First-principles data

AlGaAsSb (space group No. 156) by DFT-LDA (remark: without LO-TO splitting) -> highest optical phonon frequency at Γ 330 cm^-1
GaInSe$_2$ (space group No. 164), biaxially strained by +1.2% in the (0001) plane by PET-OMAD-S+D3(BJ) (machine-learned potential) (remark: without LO-TO splitting) -> highest optical phonon frequency at Γ 264 cm^-1
HgSbO2 (space group R-3m) by SevenNet-0 (machine-learned potential) (remark: doubtful: it relaxed to a cell whose proportions differ from the given one's by over 8%; without LO-TO splitting) -> highest optical phonon frequency at Γ 385 cm^-1
Ga$_4$PAs$_3$ (space group No. 25), fixed Al$_4$PAs$_3$ cell by GFN1-xTB (tight binding) (remark: without LO-TO splitting) -> highest optical phonon frequency at Γ 360 cm^-1
Zr$_2$PbBaO$_6$ (space group No. 25) by MACE-MPA-0 (machine-learned potential) (remark: without LO-TO splitting) -> highest optical phonon frequency at Γ 690 cm^-1
S (space group P3221), +1.5% biaxial strain in the (0001) plane, other dimensions held by rev-vdW-DF2 (remark: without LO-TO splitting) -> highest optical phonon frequency at Γ 478 cm^-1 [observed: unstrained S (Fddd): highest zone-centre phonon = 477 cm⁻¹ (the highest of the modes with A_g symmetry, below 20 K, by vibrational spectroscopy)]
CdLi$_3$ (space group No. 225) by DFT (PBEsol) (remark: without LO-TO splitting) -> highest optical phonon frequency at Γ 355 cm^-1
Sn3Sb4 (space group P63/m) by DFT-LDA (remark: without LO-TO splitting) -> highest optical phonon frequency at Γ 175 cm^-1
germanium carbide, 2D sheet by PBE+D3 (remark: without LO-TO splitting) -> highest optical phonon frequency at Γ 823 cm^-1
Zr$_2$PbCaO$_6$ (space group No. 25) by MACE-MPA-0 (machine-learned potential) (remark: without LO-TO splitting) -> highest optical phonon frequency at Γ 713 cm^-1
Cd2SSe (space group P3m1), at 1.5 GPa by DFT (PBEsol) (remark: without LO-TO splitting) -> highest optical phonon frequency at Γ 274 cm^-1
ScKO$_2$ (space group No. 141) by DFT (PBEsol) (remark: without LO-TO splitting) -> highest optical phonon frequency at Γ 530 cm^-1
α-titanium (space group No. 194) by PET-OMAD-S (machine-learned potential) (remark: without LO-TO splitting) -> highest optical phonon frequency at Γ 228 cm^-1
hcp metallic silver (space group No. 194), biaxially strained by -3.6% in the (0001) plane by DFT (PBE) (remark: without LO-TO splitting) -> highest optical phonon frequency at Γ 154 cm^-1
MoCr$_2$O$_9$ (space group No. 123) by MACE-MPA-0 (machine-learned potential) (remark: without LO-TO splitting) -> highest optical phonon frequency at Γ 756 cm^-1
K5TeCl3 (space group P-62m) by PET-OMAD-S (machine-learned potential) (remark: without LO-TO splitting) -> highest optical phonon frequency at Γ 189 cm^-1
AlSc$_2$N$_3$ (space group No. 71), fixed Sc$_2$GaN$_3$ cell by DFT (PBE) (remark: without LO-TO splitting) -> highest optical phonon frequency at Γ 579 cm^-1
SiC3 (space group P-4m2), +4.5% biaxial strain in the (001) plane by DFT-LDA (remark: without LO-TO splitting) -> highest optical phonon frequency at Γ 1008 cm^-1
strontium titanium trioxide (space group No. 99), fixed BaTiO$_3$ cell by DFT (PBEsol) (remark: without LO-TO splitting) -> highest optical phonon frequency at Γ 559 cm^-1 [observed: unstrained SrTiO3 (cubic perovskite, Pm-3m): highest zone-centre phonon = 546 cm⁻¹ (earlier experimental reports)]
GeZrO$_4$ (space group No. 31) by SevenNet-l3i5 (machine-learned potential) (remark: without LO-TO splitting) -> highest optical phonon frequency at Γ 751 cm^-1 [observed: GeZrO4 (I41/a): highest zone-centre phonon = 802 cm⁻¹ (powder, Raman spectroscopy)]
AgPdMg$_2$ (space group No. 123), biaxially strained by +2.4% in the (110) plane by DFT (PBE) (remark: without LO-TO splitting) -> highest optical phonon frequency at Γ 257 cm^-1
Hf$_2$PbBaO$_6$ (space group No. 123) by DFT (PBEsol) (remark: without LO-TO splitting) -> highest optical phonon frequency at Γ 801 cm^-1
Ti$_3$HfS$_8$ (space group No. 115) by SevenNet-0 (machine-learned potential) (remark: without LO-TO splitting) -> highest optical phonon frequency at Γ 321 cm^-1
MoRe$_2$O$_9$ (space group No. 123) by MACE-MPA-0 (machine-learned potential) (remark: without LO-TO splitting) -> highest optical phonon frequency at Γ 716 cm^-1
MoSi2-type Pd$_2$Hf, biaxially strained by +2.4% in the (001) plane by PET-OMAD-S (machine-learned potential) (remark: without LO-TO splitting) -> highest optical phonon frequency at Γ 191 cm^-1
NaAu2 (space group Fd-3m) by PET-MAD-S 1.6 (machine-learned potential) (remark: without LO-TO splitting) -> highest optical phonon frequency at Γ 198 cm^-1
PbZr$_3$Hf$_2$ (space group No. 187) by PET-OMat-S (machine-learned potential) (remark: without LO-TO splitting) -> highest optical phonon frequency at Γ 171 cm^-1
ZrTiN$_2$ (space group No. 123) by PET-MAD-S 1.6 (machine-learned potential) (remark: without LO-TO splitting) -> highest optical phonon frequency at Γ 541 cm^-1
tetragonal AgI (space group P4/nmm), +1.5% biaxial strain in the (001) plane by GFN1-xTB (tight binding) (remark: doubtful: it relaxed to a cell whose proportions differ from the given one's by over 8%; without LO-TO splitting) -> highest optical phonon frequency at Γ 133 cm^-1 [observed: AgI (P63mc): highest zone-centre phonon = 112 cm⁻¹ (nanostructure, Raman scattering)]
SnHg$_2$NiLi$_4$ (space group No. 160) by PET-OMat-S (machine-learned potential) (remark: without LO-TO splitting) -> highest optical phonon frequency at Γ 361 cm^-1
Sn3SSe2 (space group P-3m1), at 3 GPa by vdW-DF-C09 (remark: without LO-TO splitting) -> highest optical phonon frequency at Γ 214 cm^-1
AlInS$_3$ (space group No. 8) by SevenNet-l3i5+D3(BJ) (machine-learned potential) (remark: without LO-TO splitting) -> highest optical phonon frequency at Γ 432 cm^-1